Calculated properties

HI₈ (#2)
functional: r²SCAN+rVV10
first-neighbor distance r(H–I): 1.93 Å
I–I nearest-neighbor distance: 2.89 Å

PdAu₂Sn₆ (#12), 119Sn Mössbauer parameters
functional: DFT-r2SCAN
mean IS (vs. CaSnO₃ or SnO₂): 2.35 mm/s

CuSbS₂ (#9)
functional: DFT-r2SCAN
formation energy from the elements: -0.3 eV atom⁻¹
observed: CuSbS2 (Pnma): formation enthalpy = -126.9 kJ/mol (powder, 298 K, EMF with a Cu+ solid electrolyte)

TlInBi (#187)
functional: r²SCAN+rVV10
electric field gradient V_zz at Tl: -3.74 ×10²¹ V/m²
asymmetry parameter of the electric field gradient at Tl: 0.00
electric field gradient V_zz at In: -3.97 ×10²¹ V/m²
asymmetry parameter of the electric field gradient at In: 0.00
absolute value of the nuclear quadrupole coupling constant of indium: 74.1 MHz
maximum indium nuclear quadrupole resonance (NQR) frequency: 12.4 MHz

Sr₅In₄ (#12)
functional: DFT-r2SCAN
bare conduction-electron plasma energy E_p: 2.24 eV
unscreened plasma energy (minimum over polarisation directions): 1.61 eV
lowest volume plasmon energy E_p: 10.11 eV
localised surface plasmon Q factor (−ε_1/ε_2) for 633 nm light: 0.35
solar absorptance of an opaque sample: 47 %
T_vis of a 10 nm film: 39 %

C₁₆H₂₈CuN₂O₁₀S₄ (#2)
functional: r²SCAN+rVV10
first-neighbor distance r(H–O): 0.97 Å
first-neighbor distance r(N–H): 1.04 Å
first-neighbor distance r(H–C): 1.09 Å
first-neighbor distance r(C–O): 1.22 Å
first-neighbor distance r(C–S): 1.71 Å
first-neighbor distance r(Cu–S): 2.27 Å

Y₃HfPd₁₂ (#123)
functional: DFT-r2SCAN
volume-normalized absorption cross section of a small nanosphere in water (400–700 nm): 7.4 μm²/μm³
volume-normalized absorption cross section of a small nanosphere in water (700–1350 nm): 4.3 μm²/μm³

Sr₂AlO₃F (#129)
functional: DFT-r2SCAN
average Bader volume per Sr atom: 15.8 Å3
average Bader volume per Al atom: 3.4 Å3
average Bader volume per O atom: 13.7 Å3
average Bader volume per F atom: 15.5 Å3

ordered La₃GeTe₀.₅Se₁.₅ (#12)
functional: r²SCAN+rVV10
mean atomic volume: 30 Å^3/atom

LaZrSbO₆ (#163)
functional: DFT-r2SCAN
electric field gradient V_zz at O: 7.01 ×10²¹ V/m²
asymmetry parameter of the electric field gradient at O: 0.23
absolute value of the nuclear quadrupole coupling constant of oxygen: 4.34 MHz
maximum oxygen nuclear quadrupole resonance (NQR) frequency: 1.29 MHz

Ca₂NI (#194)
functional: DFT-r2SCAN
average Bader volume per Ca atom: 13.8 Å3
average Bader volume per N atom: 23.1 Å3
average Bader volume per I atom: 40.3 Å3

MoMn₂GaN (#123)
functional: DFT-r2SCAN
Drude plasma frequency: 2.51 eV
root-mean-square Fermi velocity: 3.15 ×10⁵ m/s
ρ·λ: 26.4 ×10⁻¹⁶ Ω m²
lowest Drude plasma frequency: 2.18 eV
plasma frequency along the direction where it is highest: 2.66 eV
figure of merit ρλ along the optimal transport axis: 23.9 ×10⁻¹⁶ Ω m²

Sc2W3Si4 (P21/c)
functional: DFT-r2SCAN
volume-normalized absorption cross section of a small nanosphere in water (400–700 nm): 13 μm²/μm³
volume-normalized absorption cross section of a small nanosphere in water (700–1350 nm): 4.7 μm²/μm³

Rb₂USnS₄ (#10)
functional: r²SCAN+rVV10
effective mass of holes in the b direction: 0.76 mₑ

RbHgUCl₆ (#163)
functional: r²SCAN+rVV10
absolute local spin moment on U including SOC: 1.03 μB

FeCo₂ (#2)
functional: DFT-r2SCAN
formation energy from the elements: -0.1 eV atom⁻¹